Computed values

With r²SCAN, we obtain for RbKOsO2F4 in Cm (at 8 GPa) an atomic volume of 13.4 Å³/atom.
With GGA-PBEsol, we obtain for triclinic Zn4Cd6SeSTe8 in P1 (-0.5% biaxial strain in the (001) plane) an atomic volume of 29.8 Å³/atom.
With HSE, we obtain for orthorhombic silver antimony disulfide in Pnma an atomic volume of 23.9 Å³/atom. As measured, AgSbS2 (C2/c) has a volume of 23.17 Å³/atom (diffraction).
With GGA-PBEsol, we obtain for trigonal lanthanum lutetium oxide in P3m1 (-1.5% uniaxial strain along [11-20]) an atomic volume of 14.3 Å³/atom.
Calculations on trigonal intermetallic Zr2PdAu3Al2 in P3m1 with GGA-PBEsol yield an atomic volume of 17.8 Å³/atom.
With GGA-PBEsol, we obtain for triclinic cadmium diarsenate in P-1 an atomic volume of 13.8 Å³/atom. When Cd2As2O7 (C2/m) is measured, the volume is 13.55 Å³/atom (293 K, diffraction).
Calculations on rhombohedral Cd7Se6Te in R3m with GGA-PBEsol yield an atomic volume of 29.0 Å³/atom.
With MACE-MPA-0 (machine-learned potential), we obtain for VMn2Ge in P4/mmm (-1.2% biaxial strain in the (100) plane) an atomic volume of 12.1 Å³/atom.
With HSE, we obtain for monoclinic intermetallic CoNi2Rh3Al6 in Pm an atomic volume of 12.6 Å³/atom.
Calculations on rhombohedral vanadium titanium carbide V4TiC5 in R-3m (+2% biaxial strain in the (0001) plane) with GGA-PBEsol yield an atomic volume of 9.2 Å³/atom.
Calculations on tetragonal intermetallic Pd2CuAl in P4/mmm with HSE yield an atomic volume of 13.7 Å³/atom.
With HSE, we obtain for rhombohedral lithium calcium silver chloride LiCa2AgCl6 in R3 an atomic volume of 25.0 Å³/atom.
Calculations on orthorhombic intermetallic Nb8Pd in Fmmm with GFN1-xTB (tight binding) yield an atomic volume of 18.5 Å³/atom.
Calculations on hexagonal NaLaNiCuAs2 in P-6m2 (+1.6% biaxial strain in the (0001) plane) with PET-OMat-S (machine-learned potential) yield an atomic volume of 20.9 Å³/atom.
Calculations on CuIn3Sb2Se2 in P-4m2 with SG4 yield an atomic volume of 29.0 Å³/atom.
Calculations on monoclinic intermetallic Fe2Pd2Ni5 in C2/m (+3% biaxial strain in the (010) plane) with GGA-PBEsol yield an atomic volume of 11.8 Å³/atom.
Calculations on monoclinic Be2Si2P3As in C2 with HSE yield an atomic volume of 17.1 Å³/atom.
Calculations on rhombohedral magnesium molybdenum oxide Mg3MoO6 in R3 with B1WC yield an atomic volume of 10.3 Å³/atom.
With rev-vdW-DF2, we obtain for Sn2S3Te in P3m1 (-3% uniaxial strain along [1-100]) an atomic volume of 25.0 Å³/atom.
Calculations on Sc2Ni2O7 in Fd-3m with PET-OMAD-S (machine-learned potential) yield an atomic volume of 9.5 Å³/atom.
With GGA-PBEsol, we obtain for K2BaMnV2O8 in P-3m1 (-2% biaxial strain in the (11-20) plane) an atomic volume of 14.1 Å³/atom. Measurements on unstrained K2BaMnV2O8 (P-3m1) find a volume of 15.02 Å³/atom (293 K, diffraction).
With DFT-LDA, we obtain for cubic nickelous oxide (+0.8% biaxial strain in the (001) plane) (remark: not the ground state; doubtful) an atomic volume of 8.4 Å³/atom. When unstrained NiO (Fm-3m) is measured, the volume is 9.08 Å³/atom (diffraction).
Calculations on monoclinic intermetallic Mn3FeNi4 in P2/m with GGA-PBEsol yield an atomic volume of 11.6 Å³/atom.
With SevenNet-l3i5 (machine-learned potential), we obtain for tetragonal intermetallic Mg2Co2Sn in P4/mbm an atomic volume of 16.4 Å³/atom.
Calculations on orthorhombic Ce2O2Cl5 in Cmmm with SevenNet-0 (machine-learned potential) yield an atomic volume of 28.9 Å³/atom.
With GGA-PBEsol, we obtain for Ir2As5O12 in C2/m an atomic volume of 12.1 Å³/atom.
Calculations on Pd4Ag2AlZn in P4/mmm with GGA-PBEsol yield an atomic volume of 14.7 Å³/atom.
With rSCAN, we obtain for tetragonal Ba2SnGeO6 in P4/mmm (-1.2% biaxial strain in the (001) plane) an atomic volume of 12.9 Å³/atom.
With GGA-PBEsol, we obtain for tetragonal intermetallic CoCuAuNi2 in P4mm (-1.6% biaxial strain in the (001) plane) an atomic volume of 11.9 Å³/atom.
With GGA-PBEsol, we obtain for trigonal barium niobium tin oxide Ba3Nb2SnO9 in P-3m1 an atomic volume of 13.7 Å³/atom.
With optPBE-vdW, we obtain for orthorhombic intermetallic TiNbAl6 in Cmme (at 8 GPa) an atomic volume of 15.1 Å³/atom.
Calculations on orthorhombic silver palladium oxide Ag2PdO2 in Immm with r²SCAN yield an atomic volume of 13.3 Å³/atom. In the lab, it shows a volume of 13.56 Å³/atom (diffraction).